DFT results

Formula & Symmetry & Case & experiment & Theory & Result \\
\hline
Li₄Cu₂O & No. 129 & - & - & r²SCAN & net magnetization 0.00 μB per atom \\
monoclinic nickel diphosphide & - & - & density = 4.576 g/cm³ (x-ray) & r²SCAN & density 4.55 g/cm3; ΔE vs. competing phases 20 meV/atom; atomisation energy per atom 4.22 eV atom⁻¹ \\
KNa₃InGa₃BiSb₁₅ & No. 6 & - & - & r2SCAN+rVV10 & atomic volume 31.4 Å³/atom \\
NbB₁₂ & No. 225 & - & - & r²SCAN & ΔHf -0.03 eV atom⁻¹ \\
Au₃Sn₂ & No. 166 & - & - & r2SCAN+rVV10 & net magnetization 0.00 μB per atom \\
Mo2AsTe4 & P-3m1 & - & - & r2SCAN+rVV10 & compression modulus 38 GPa \\
Sc2Fe3Co & P4332 & - & - & r²SCAN & G-modulus 73 GPa; Young's modulus 184 GPa \\
β-barium orthotitanate & - & temperature: 300 & - & Boltzmann equation in the hybrid HSE06 & HSE06-BTE ⟨κl⟩ at 300 K 1.09 W/mK; phonon thermal conductivity κph in the direction where it is lowest, from the Boltzmann equation with HSE06 at 300 K 0.95 W/mK; max/min LTC anisotropy at 300 K (DFT-HSE06 + BTE) 1.38; mode-averaged phonon linewidth normalized by frequency at 300 K with the HSE06 hybrid functional 5.7 %; relative coherence contribution to the lattice thermal conductivity at 300 K (HSE06) 35 % \\
ordered Zr₀.₅Ti₀.₅O₂ & No. 7 & (1 1 1̄) surface & - & r2SCAN+rVV10 & E_surf 1.51 J m-2 \\
TaNb6Al & I4/mmm & (103) surface & - & r²SCAN & E_surf 2.45 J m-2 \\
kusachiite (copper bismuth oxide) & - & - & volume = 15.04 Å³/atom (diffraction) & r2SCAN+U & atomic volume 15.1 Å³/atom \\
WAl₄ & No. 8 & - & - & r²SCAN & G-modulus 84 GPa; Young's modulus 207 GPa \\